Computed values

Calculations on AlN in Fm-3m (-1.5% biaxial strain in the (111) plane) with HSE06 hybrid DFT yield a computed minimum vertical band gap of 7.658 eV. In the lab, AlN (F-43m) shows a smallest direct gap of 5.93 eV (film, spectroscopic ellipsometry).
With HSE06 hybrid DFT, we obtain for Hf₂Ti₂Ru in R3̄m a formation enthalpy of -0.45 eV atom⁻¹.
With r2SCAN meta-GGA, we obtain for AgCuSc2S4 in I-42m an effective mass of electrons of 1.51 m0.
Calculations on NaAlNH in P6₃mc with DFT (PBEsol) yield an effective mass of electrons of 0.32 m0.
With r²SCAN-L, we obtain for FeGaGe in F4̄3m (remark: doubtful: a missing or small moment may come from starting with too little spin, or none) a formation enthalpy of 0.15 eV atom⁻¹.
Calculations on CaMg₂NAs in P4/mmm with DFT (PBEsol) (remark: without LO-TO splitting) yield a highest phonon wavenumber at q = 0 (without LO–TO splitting) of 515 cm^-1.
Calculations on ordered ZnS₀.₄Te₀.₆ in Imm2 with N12 yield an effective mass of electrons of 0.12 m0.
Calculations on WTaNbAl₉ in Fmm2 with DFT (PBEsol) yield a formation enthalpy of -0.29 eV atom⁻¹.
With DFT-LDA, we obtain for aluminum trichloride in R3̄ (under 6 GPa) a computed minimum vertical band gap of 5.309 eV.
With rev-vdW-DF2, we obtain for Ti₂TaSn in Cmcm an atomic volume of 18.2 Å³ per atom.
Calculations on MgIrCu2 in P4/mmm with DFT (PBEsol) (remark: without LO-TO splitting) yield a highest phonon wavenumber at q = 0 (without LO–TO splitting) of 330 cm^-1.
Calculations on Co2NbSi2 in I4/mmm with DFT-LDA yield a density of electronic states g(E) within roughly 0.2 eV on either side of the Fermi level of 0.485 states/eV per atom.
Calculations on AsOF in P2₁ with AFQMC yield an atomization energy per atom of 3.888 eV atom⁻¹.
Calculations on Fr₂ScInI₆ in Fm3̄m with DFT (PBEsol) yield a formation enthalpy of -1.38 eV atom⁻¹.
With DFT (PBEsol), we obtain for SrPtH₄ in Immm an ε(0) of 12.4.
With r2SCAN meta-GGA, we obtain for Mg2Zn3S4Te in R3m (-1.5% biaxial strain in the (0001) plane) an atomic volume of 22.1 Å³ per atom.